First-principles data

rMS-RPBEl predicts that C10H6B2F4N4 [C2/m, #12] (at 4 GPa) (remark: doubtful) has a hole effective mass (harmonic mean over directions) of 4.133 m_0. AK13 predicts that Sb4Ta2O11 [P-1, #2] has a hole effective mass (harmonic mean over directions) of 2.783 m_0. r2SCAN gives ordered Si0.5Sn0.5 [P3m1, #156] a hole effective mass (harmonic mean over directions) of 0.120 m_0. WC predicts that rhombohedral perovskite potassium niobium oxide (under biaxial strain of -3% in the (11-20) plane) has a hole effective mass (harmonic mean over directions) of 1.429 m_0, an energy relative to the unstrained structure of 23.82 meV/atom and an average in-plane normal stress (+ tensile, − compressive) of -11.02 GPa. r2SCAN+D3(BJ) gives C18H14O2Se2 [P-1, #2] (remark: doubtful) a hole effective mass (harmonic mean over directions) of 1.434 m_0. LAK gives ordered Sc0.25Al0.5Ga0.25N [Cmmm, #65] a hole effective mass (harmonic mean over directions) of 0.615 m_0. PBEsol predicts that InRhF6 [R-3, #148] (remark: doubtful) has a hole effective mass (harmonic mean over directions) of 5.756 m_0. r2SCAN+D3(BJ) predicts that ordered Ga0.625Al0.375Te0.125Se0.875 [P3m1, #156] (under biaxial strain of -1.5% in the (0001) plane) has a hole effective mass (harmonic mean over directions) of 0.271 m_0, an energy relative to the unstrained structure of 4.674 meV/atom and an average in-plane normal stress (+ tensile, − compressive) of -1.937 GPa. LDA predicts that carbon oxysulfide (COS) [R3m, #160] (under biaxial strain of -1% in the (10-10) plane) (remark: doubtful) has a hole effective mass (harmonic mean over directions) of 3.055 m_0. SCAN predicts that Si2H7NS [Cc, #9] (under biaxial strain of +0.75% in the (001) plane) (remark: doubtful) has a hole effective mass (harmonic mean over directions) of 1.844 m_0. r2SCAN gives Sc2In3Al2N7 [I4mm, #107] a hole effective mass (harmonic mean over directions) of 0.559 m_0. r2SCAN+rVV10 gives beta-tin(II) selenide (under biaxial strain of -3% in the (001) plane) (remark: doubtful: the gap is so narrow that the bands may be inverted) a hole effective mass (harmonic mean over directions) of 0.091 m_0. In experiments on unstrained SnSe (Pnma), the hole mass is 0.35 m_e (photoemission). rev-vdW-DF2 gives CB4Cl6O [R3m, #160] (at 1.5 GPa) (remark: doubtful) a hole effective mass (harmonic mean over directions) of 5.389 m_0. r2SCAN+rVV10 predicts that C12O12Ru4S4 [I-43m, #217] (at 3 GPa) (remark: doubtful) has a hole effective mass (harmonic mean over directions) of 4.558 m_0. AK13 predicts that Cd5Hg2S6Se [R3m, #160] has a hole effective mass (harmonic mean over directions) of 0.506 m_0. r2SCAN gives lanthanum orthotantalate (LaTaO4) [I4_1/amd, #141] (remark: doubtful) a hole effective mass (harmonic mean over directions) of 1.657 m_0. LDA predicts that C12H4Cl4S4 [P21/c] (at 3 GPa) has a hole effective mass (harmonic mean over directions) of 4.983 m_0. SOGGA11 gives carbon dioxide (CO2) [Cmce, #64] (at 1 GPa) a hole effective mass (harmonic mean over directions) of 2.966 m_0. mBJ gives GeBi2Te4 [R-3m] a hole effective mass (harmonic mean over directions) of 0.186 m_0. PBEsol predicts that PbNiC2O6 [R-3m, #166] (at 5 GPa) has a hole effective mass (harmonic mean over directions) of 2.955 m_0 and a largest atomic spin magnetic moment of 1.588 μ_B. rVV10 predicts that C7H5BrO2 [P2_1, #4] (remark: doubtful) has a hole effective mass (harmonic mean over directions) of 2.337 m_0. r2SCAN gives CaB2Se4 [I4/m, #87] a hole effective mass (harmonic mean over directions) of 0.756 m_0. PBEsol predicts that ordered Sr0.5Ca0.5CuF4 [I422, #97] (remark: doubtful) has a hole effective mass (harmonic mean over directions) of 2.634 m_0. MS1 gives ytterbium oxide chloride (YbOCl) [R-3m, #166] (uniaxial strain ∥ [11-20]: -2%) (remark: 4f levels left out) a hole effective mass (harmonic mean over directions) of 2.100 m_0.